Calculated properties

When an atomically thin sheet of Ge2Bi2Se5 (biaxially strained in plane by +0.5%) is calculated with TPSS, the hole mass (harmonic mean over directions) is 0.955 m_e, the energy relative to the unstrained cell is 0.347 meV/atom and the mean in-plane stress, positive in tension is 0.695 N/m.
When Sc3CoGa (No. 194) is calculated with r2SCAN meta-GGA, the density is 4.462 g/cm³, the mean distance to the nearest neighbour is 2.572 Å, the lattice constant a is 6.862 Å, the lattice constant c is 4.809 Å and the mean distance from the Ga site to its 12 nearest neighbours is 3.216 Å.
When TaNb2ReS8 (No. 187) is calculated with rev-vdW-DF2, the volume is 18.9 Å³/atom.
We ran BEEF-vdW on In2CN2O2 (P63/mmc) and found that its volume is 13.1 Å³/atom.
We ran PET-OMat-S (machine-learned potential) on HfZr4Zn5 (P4/mmm) (+1.6% uniaxial strain along [100]) and found that its energy relative to the unstrained cell is 0.670 meV/atom and its uniaxial stress, positive in tension is 0.714 GPa.
We ran r2SCAN+D3(BJ) on Ta2ReS2Se4 (No. 156) and found that its density of states within about 0.2 eV of the Fermi level is 0.685 states/eV per atom.
We ran HSE06 hybrid DFT on V3Rh2Pt (No. 123) and found that its lowest optical phonon at the zone centre (negative if imaginary) is 77.48 cm⁻¹.
We ran r2SCAN+SOC on CaGeTe2 (No. 123) and found that its calculated band gap is 0.69 eV.
When Zr4NiGa (No. 124) is calculated with DFT (PBEsol), the density of states within about 0.4 eV of the Fermi level is 1.222 states/eV per atom.
We ran PET-OMat-S (machine-learned potential) on PtIn4 (No. 229) and found that its bulk modulus is 61 GPa.
We ran r2SCAN meta-GGA on Ag3AuIn8 (No. 98) and found that its energy relative to the P422 order is -0.158 meV/atom.
We ran SCAN+rVV10 on Al5N2As3 (No. 160) and found that its density of states within about 0.2 eV of the Fermi level is 0.044 states/eV per atom.
We ran r2SCAN meta-GGA on InAl3As2P2 (P3m1) (-1.5% uniaxial strain along [11-20], other dimensions held) and found that its mean electron mass is 0.38 m_e.
When Sc4GeAsTe2 (P2/m) is calculated with r2SCAN+rVV10, the calculated band gap is 0.00 eV.
We ran SCAN on MoIr3Al2 (No. 123) (remark: doubtful: it includes the strain energy of another functional's geometry) and found that its energy of formation is -0.90 eV/atom.
When H8Ni3P2O12 (P21/c) is calculated with r2SCAN meta-GGA, the volume is 8.2 Å³/atom.
When ZnMoF6 (No. 148) is calculated with r2SCAN meta-GGA, the energy of formation is -2.66 eV/atom.
We ran DFT (PBEsol) on Ba2RuPdZn (Imm2) and found that its energy of formation is -0.10 eV/atom.
We ran DFT-LDA on rocksaline MgWN2 (remark: doubtful) and found that its mean electron mass is 0.64 m_e.
When Sr2MgSe3 (Immm) is calculated with SCAN+rVV10, the energy of formation is -1.96 eV/atom.
When Ir3Cu7 (No. 8) is calculated with SevenNet-l3i5 (machine-learned potential), the energy of formation is 0.13 eV/atom.
When TiCo7 (No. 187) is calculated with r2SCAN meta-GGA (remark: doubtful), the density of states within about 0.2 eV of the Fermi level is 0.893 states/eV per atom, the spin polarisation near the Fermi level is -69.71 %, the shear modulus (Hill average) is 31.03 GPa, the Young's modulus (Hill average) is 88.62 GPa, the elastic constant C11 is 258.9 GPa and the elastic constant C12 is 247.2 GPa.
When Mg2ZnAl2 (P2/m) is calculated with HSEsol+SOC, the volume is 18.3 Å³/atom.
We ran vdW-DF2 on Cu2ZnTiTe4 (No. 39) (remark: doubtful: it includes the strain energy of another functional's geometry) and found that its energy of formation is -0.29 eV/atom.
When MoCoPt2 (No. 25) (parallel (FM) spin order) is calculated with r2SCAN meta-GGA (remark: doubtful), the volume is 14.4 Å³/atom.
We ran PET-OMat-S (machine-learned potential) on ordered Cs0.5K0.5CuC2 (No. 123) (ε_biax = +1.5% in the (001) plane) and found that its volume is 27.2 Å³/atom.
We ran DFT (PBEsol) on VHg (No. 166) (remark: not the ground state) and found that its density of states within about 0.2 eV of the Fermi level is 1.172 states/eV per atom, its mean Fermi velocity is 2.750 10⁵ m/s, its spin polarisation near the Fermi level is 9.22 %, its largest spin moment on one atom is 0.437 μB and its energy relative to the P21/m structure is 201.5 meV/atom.
As measured, PbS (Fm-3m) has a volume of 25.98 Å³/atom (200 K, diffraction). When lead sulfide (No. 186) is calculated with r2SCAN+rVV10, the volume is 29.5 Å³/atom.
When ordered ZnS0.5Se0.5 (No. 8) (+0.5% axial strain in the [100] direction) is calculated with DFT (PBEsol), the hole mass (harmonic mean over directions) is 0.352 m_e, the energy relative to the unstrained cell is 0.114 meV/atom and the uniaxial stress, positive in tension is 0.422 GPa.
We ran HSE03 on Ba2PtNiZn6 (No. 225) and found that its calculated band gap is 0.00 eV.
When CsCaBiBr6 (No. 162) is calculated with r2SCAN meta-GGA, the energy of formation is -1.68 eV/atom.
When Ta3MoC4 (No. 139) is calculated with PET-OMAD-S (machine-learned potential) (remark: without LO-TO splitting), the top optical phonon is 660 cm-1.